Q: What does GFN1-xTB (tight binding) give for B2NP in No. 156?
A: The hole effective mass mh* harmonically averaged over directions is 0.366 m_0, the G_VRH is 174.3 GPa, the VRH Young's modulus is 412.7 GPa, the elastic tensor component C11 is 435.3 GPa and the elastic tensor component C12 is 85.17 GPa.

Q: What does HSE06@PBE give for lithium indium oxide in No. 141 (-2% uniaxial strain along [001])?
A: The calculated band gap is 3.41 eV.
When unstrained LiInO2 (tetragonal, I41/amd) is measured, the band gap is 4.0 eV (powder, UV-vis diffuse reflectance).

Q: What does DFT-PBE give for manganese diboride in No. 191 (-3.6% biaxial strain in the (11-20) plane) (remark: not the ground state)?
A: The net magnetic moment μ is 0.56 Bohr magnetons per atom.
In experiments on unstrained MnB2 (AlB2 type, P6/mmm), the saturation moment per atom is 0.0833 μB (bulk magnetic measurements).

Task: estimate the DFT (r2SCAN) result for Zr3NbN4 in Cmmm.
Answer: density of states N(E) averaged over approximately EF ± 0.2 eV 0.365 states/eV per atom